HSE06 predicts that Ra2IBr3 (Pmn21) has a computed band gap of 5.03 eV. HSE06 predicts that CsBrF4 (I4/mcm) has a computed least direct gap of 5.50 eV, a density of 3.44 g/cm³ and an energy above competing phases of -83 meV/atom. r²SCAN gives BaHgSn (P6_3/mmc) a net magnetic moment of 0.00 μB/atom. the learned potential PET-OMATPES, at its own relaxed structure and not DFT's predicts that Ca3La8Ni8 (P-6m2) has a volume, as a learned potential alone relaxes it of 31.47 Å³ per atom, a formation energy, as a learned potential alone relaxes it of -0.171 eV per atom and an energy above rivals, as a learned potential alone relaxes it of 62 meV per atom. r²SCAN predicts that Fe3Ga2Ge (P6/mmm) (remark: the magnetic order is undecided) has a net magnetic moment of 0.97 μB/atom. HSE06+D3 gives PdPtI4 (P2_1) a net magnetic moment of 0.00 μB/atom. r2SCAN+U gives BeMnAlO4 (Pnma) a computed least direct gap of 1.39 eV. r²SCAN gives YMnGa (P-62m) a computed band gap of 0.00 eV. r2SCAN+D4 gives hexagonal P4O10 (R3c) a volume of 13.8 Å³/atom. When it is measured, the volume is 14.48 Å³/atom (diffraction). r2SCAN+rVV10 predicts that CsICl2 (Pnnm) has a volume of 37.2 Å³/atom. As measured, CsICl2 (R-3m) has a volume of 35.27 Å³/atom (diffraction). r²SCAN predicts that ThV2O6 (C2/m) has a volume of 12.6 Å³/atom. r²SCAN predicts that LaNiSi (I4_1md) has a volume of 20.4 Å³/atom. r²SCAN predicts that KPdF3 (Pnma) has a largest altermagnetic splitting of 0.04 eV and a mean altermagnetic splitting of 0.003 eV. r²SCAN gives SrRh3B2 (P6/mmm) a density of 8.58 g/cm³, an energy above competing phases of -2 meV/atom, a cohesive energy of 5.69 eV/atom and a states at Fermi level of 0.21 per eV per atom. r2SCAN+rVV10 predicts that Cs3SbO4 (I-42m) has a volume of 25.5 Å³/atom. r2SCAN+rVV10 predicts that SnF4 (I4/mmm) has a density of 5.11 g/cm³ and a cohesive energy of 4.08 eV/atom. Measurements on it find a density of 4.78 g/cm³ (tetragonal) and a cohesive energy of 3.69 eV per atom (heats of formation). r²SCAN predicts that RbLuCdF6 (Imma) has a formation energy of -3.37 eV/atom. r²SCAN predicts that alpha-TeO2 has a volume of 15.1 Å³/atom. In experiments on it, the volume is 14.66 Å³/atom (diffraction). r2SCAN+U+rVV10 gives ordered WBr1.5Cl1.5 (P-62m) a binding energy of chains of 117 meV/Å and a binding energy of chains without the dispersion term of 21 meV/Å. PBE gives ScTaAl3C4 (P-6m2) a net magnetic moment of 0.00 μB/atom. HSE06 gives RbSr2Br4Cl (I4/mcm) a computed least direct gap of 5.86 eV. HSE06 predicts that Ba2CdWO6 (C2/m) has a computed band gap of 4.69 eV. r²SCAN predicts that Li6ReO6 (P-1) (remark: the magnetic order is undecided) has a largest atomic moment of 0.42 μB, a magnetisation of 0.10 T and a lead of parallel spins over the best other order of 0.0 meV per magnetic atom. HSE06 predicts that CuSb2As2I (P-1) has a computed band gap of 0.44 eV. PBEsol predicts that SrMoO3 (Pm-3m) has a volume of 12.3 Å³/atom. r2SCAN+rVV10 predicts that FeWCl6 (Cc) has a net magnetic moment of 0.25 μB/atom. r²SCAN predicts that Lu2CoIn (Fm-3m) has a volume of 21.7 Å³/atom. r²SCAN gives ZrW2 (P6_3/mmc) (spin-restricted) a volume of 18.5 Å³/atom. In the lab, ZrW2 (Fd-3m) shows a volume of 18.51 Å³/atom (diffraction). r2SCAN+rVV10 predicts that NaTlHg2F6 (Pmc2_1) has a formation energy of -1.94 eV/atom. r²SCAN gives YOBr (R-3m) a density of 4.74 g/cm³ and an energy above competing phases of 15 meV/atom. r2SCAN+rVV10 predicts that AgAuI2 (C2/m) has a density of 7.26 g/cm³ and a cohesive energy of 2.58 eV/atom. r²SCAN predicts that Y2MnFe3 (R-3m) has a formation energy of 0.07 eV/atom.